trigonal B$_{6}$NP$_{4}$As (space group P3m1), under 5 GPa pressure; GFN1-xTB (tight binding); cell volume per atom 10.9 Å^3/atom
SrBi2TiO6 (space group R3), at 12 GPa; MACE-MPA-0 (machine-learned potential); cell volume per atom 13.8 Å^3/atom
tetragonal IrRbCs$_{2}$F$_{6}$ (space group I4/m); PET-OMat-S (machine-learned potential); cell volume per atom 21.1 Å^3/atom
hexagonal titanium nitride (TiN) (space group P6$_{3}$/mmc), under 1.5 GPa pressure; PET-OMat-S (machine-learned potential); cell volume per atom 9.9 Å^3/atom; vs observed: TiN (Fm-3m) at ambient pressure: volume 9.51 Å³/atom (diffraction)
VCu (space group P4/mmm); r2SCAN; cell volume per atom 12.3 Å^3/atom
cubic Ti$_{3}$As (space group Pm$\bar{3}$n); MACE-MPA-0 (machine-learned potential); cell volume per atom 15.5 Å^3/atom
tetragonal NiRh$_{4}$Sr$_{2}$P$_{3}$ (space group P$\bar{4}$m2); SevenNet-0 (machine-learned potential); cell volume per atom 17.0 Å^3/atom
orthorhombic ZnAg$_{2}$GeS$_{2}$Se$_{2}$ (space group Fmm2); LDA; cell volume per atom 22.3 Å^3/atom
SrLaZn2Si2 (space group P-3m1), +0.75% biaxial strain in the (0001) plane; PBEsol; cell volume per atom 22.6 Å^3/atom
tetragonal Ni$_{2}$YbGe$_{2}$ (space group I4/mmm), [001] axis strained uniaxially by +1.5%; PBEsol; cell volume per atom 15.6 Å^3/atom
orthorhombic AgK$_{2}$Cl (space group Cmcm); PBEsol; cell volume per atom 33.1 Å^3/atom
orthorhombic Ir$_{6}$ZrHf$_{2}$Sc$_{3}$ (space group Cmmm); r2SCAN; cell volume per atom 17.1 Å^3/atom
tetragonal NaHTe (space group P4/nmm); r²SCAN+D3(BJ); cell volume per atom 25.4 Å^3/atom
C5H8F4N2O (space group C2/c), +0.75% biaxial strain in the (001) plane; r²SCAN+rVV10; cell volume per atom 8.5 Å^3/atom; vs observed: unstrained C5H8F4N2O (C2/c): volume 9.04 Å³/atom (93 K, diffraction)
orthorhombic PtCoMnHf (space group Pmmm), under biaxial strain of +0.5% in the (001) plane; MACE-MPA-0 (machine-learned potential); cell volume per atom 14.8 Å^3/atom
monoclinic Hf$_{4}$TeSe$_{3}$ (space group C2), under biaxial strain of +0.8% in the (010) plane; r2SCAN; cell volume per atom 20.5 Å^3/atom
tetragonal HfPbN$_{2}$ (space group P4/nmm); MS2; cell volume per atom 15.9 Å^3/atom
tetragonal AlIn$_{4}$CuTe$_{8}$ (space group P$\bar{4}$2m); PBEsol; cell volume per atom 32.9 Å^3/atom
Mg2Be3SSe4 (space group R3m); HSE06; cell volume per atom 19.8 Å^3/atom
Ni2CuSn (space group P4/mmm); LDA; cell volume per atom 12.4 Å^3/atom; vs observed: Ni2CuSn (Fm-3m): volume 13.05 Å³/atom (diffraction)
trigonal IrLiS$_{2}$ (space group P$\bar{3}$m1); HSE06; cell volume per atom 15.8 Å^3/atom
CO2 (space group Cmce); LDA; cell volume per atom 12.4 Å^3/atom; vs observed: CO2 (Pa-3): volume 14.82 Å³/atom (150 K, diffraction)
monoclinic Ti$_{2}$ZrPb$_{3}$O$_{9}$ (space group Pm), [001] axis strained uniaxially by +2.4%; r2SCAN; cell volume per atom 13.5 Å^3/atom
WNiCu (space group Cmmm); SG4; cell volume per atom 12.5 Å^3/atom